Computed values

DFT-PBEsol predicts that chalcopyrite ZnSnP2 (I-42d) (on the r2SCAN structure) (remark: on the structure from r²SCAN, of the electrons alone, at long wavelengths) has a refractive index of 3.54 and a birefringence of 0.00361.

When B4C (R-3m) is measured, the refractive index is 3.19 (at 18500 nm). HSE06+D3 gives rhombohedral B4C (remark: of the electrons alone, at long wavelengths) a refractive index of 2.69 and a birefringence of 0.248.

In experiments on CaSi2B2O8 (Pnma), the refractive index is 1.633 (danburite, at 589 nm) and the size of the birefringence is 0.006 (danburite, single crystal, at 589 nm, approximate, yellow natural gem). DFT (LDA) gives orthorhombic CaSi2B2O8 (Pnma) (remark: of the electrons alone, at long wavelengths) a refractive index of 1.70 and a birefringence of 0.00335.

RPBE predicts that monoclinic LiZnPO4 (Cc) (remark: of the electrons alone, at long wavelengths) has a refractive index of 1.62 and a birefringence of 0.0109.

When ZnO (P63mc) is measured, the refractive index is 2.029 (wurtzite, 300 K, one of two principal indices) and the size of the birefringence is 0.016 (zincite, at 589 nm, natural crystal, 99.63% ZnO). B3LYP predicts that wurtzite ZnO (P63mc) (remark: of the electrons alone, at long wavelengths) has a refractive index of 1.94 and a birefringence of 0.0151.

Experiment gives CuGaS2 (I-42d) a refractive index of 2.67 (chalcopyrite) and a size of the birefringence of 0.0057 (ne < no). revPBE+D3 predicts that chalcopyrite CuGaS2 (I-42d) (remark: of the electrons alone, at long wavelengths) has a refractive index of 2.87 and a birefringence of 0.00640.

When Bi2Te3 (R-3m) is measured, the refractive index is 9.2 (single crystal, at 11000 nm, 118 K, infrared). revPBE gives rhombohedral Bi2Te3 (R-3m) (remark: it relaxed far from the starting structure; of the electrons alone, at long wavelengths) a refractive index of 3.65 and a birefringence of 2.47.

In experiments on ZnS (F-43m), the refractive index is 2.368 (β, cubic, single crystal, at 589 nm). In experiments on ZnS (wurtzite, P63mc), the size of the birefringence is 0.004 (single crystal, at 1400 nm). PBE+D3 gives sphalerite (ZnS) (remark: of the electrons alone, at long wavelengths) a refractive index of 2.43 and a birefringence of 0.000.

In the lab, AlN (P63mc) shows a refractive index of 2.1 (wurtzite, at 555 nm, 300 K). r2SCAN with independent particles and r2SCAN's gap, at long wavelengths gives wurtzite AlN (P63mc) (structure relaxed at the r²SCAN level) a refractive index of 2.05 and a birefringence of 0.0404.

In experiments on BP (F-43m), the refractive index is 3.34 (at 458 nm, 298 K, Brewster angle). r2SCAN with independent particles and HSE06's gap, at 589 nm gives cubic BP (structure relaxed at the r²SCAN level) a refractive index of 2.95 and a birefringence of 0.000.

In experiments on SbSI (phase not stated), the refractive index is 3.8 (single crystal, greatest principal value, typical value). revPBE gives paraelectric SbSI (remark: it relaxed far from the starting structure; of the electrons alone, at long wavelengths) a refractive index of 2.10 and a birefringence of 1.23.

In experiments on KBr (Fm-3m), the refractive index is 1.527 (at 9724 nm, 295.15 K). DFT (LDA) predicts that NaCl-type KBr (remark: of the electrons alone, at long wavelengths) has a refractive index of 1.66 and a birefringence of 0.000.

r2SCAN+D3 gives monoclinic Ba2ZnSi2O7 (C2/c) (remark: of the electrons alone, at long wavelengths) a refractive index of 1.73 and a birefringence of 0.0237.

PBE+D3 predicts that tetragonal spinel LiZnNbO4 (P4322) (remark: of the electrons alone, at long wavelengths) has a refractive index of 2.13 and a birefringence of 0.0528.

In experiments on KIO3 (P1), the refractive index is 1.8317 (at 589 nm, middle principal value). PBE0 predicts that rhombohedral KIO3 (remark: of the electrons alone, at long wavelengths) has a refractive index of 1.74 and a birefringence of 0.122.

Experiment gives YFeO3 (Pnma) a size of the birefringence of 0.034 (single crystal, n_a - n_b, light along c, wavelengths 1100-1800 nm; later compensator data somewhat smaller, polarization rotation spectrum). B3LYP gives orthorhombic YFeO3 (remark: of the electrons alone, at long wavelengths) a refractive index of 2.30 and a birefringence of 0.0591.

Experiment gives PbSO4 (Pnma) a refractive index of 1.88 (anglesite, at 589 nm, single value) and a size of the birefringence of 0.017 (anglesite, single crystal, at 589 nm, natural gem crystal). RPBE gives anglesite (PbSO4) (Pnma) (remark: of the electrons alone, at long wavelengths) a refractive index of 1.81 and a birefringence of 0.0612.

r2SCAN+D3 predicts that 1:2 ordered perovskite Ba3MgTa2O9 (remark: of the electrons alone, at long wavelengths) has a refractive index of 2.07 and a birefringence of 0.0232.

When SrSe (Fm-3m) is measured, the refractive index is 2.22 (at 589 nm). B3LYP gives rock-salt SrSe (Fm-3m) (remark: of the electrons alone, at long wavelengths) a refractive index of 2.12 and a birefringence of 0.000.

DFT-PBE predicts that monoclinic BaNd2Ti3O10 (barium neodymium titanium oxide) (P21/m) (remark: of the electrons alone, at long wavelengths) has a refractive index of 2.31 and a birefringence of 0.121.

DFT-HSE06 predicts that Sr5Nb4O15 (P-3c1) (remark: of the electrons alone, at long wavelengths) has a refractive index of 2.05 and a birefringence of 0.126.

In the lab, BaTi4O9 (Pmmn) shows a refractive index of 2.38 (orthorhombic, at 589 nm, least principal value). DFT-PBE predicts that orthorhombic BaTi4O9 (barium titanium oxide) (Pmmn) (remark: of the electrons alone, at long wavelengths) has a refractive index of 2.38 and a birefringence of 0.0631.

In the lab, Se (P3221) shows a refractive index of 2.5 (in the basal plane, 300 K) and a size of the birefringence of 1.04 (trigonal). DFT-PBEsol predicts that trigonal Se (P3221) (remark: of the electrons alone, at long wavelengths) has a refractive index of 4.84 and a birefringence of 1.01.

Experimentally, Mg3(BO3)2 (Pnnm) has a refractive index of 1.6527 (orthorhombic, at 589 nm, least principal value). DFT (LDA) predicts that kotoite-type Mg3(BO3)2 (remark: of the electrons alone, at long wavelengths) has a refractive index of 1.71 and a birefringence of 0.0206.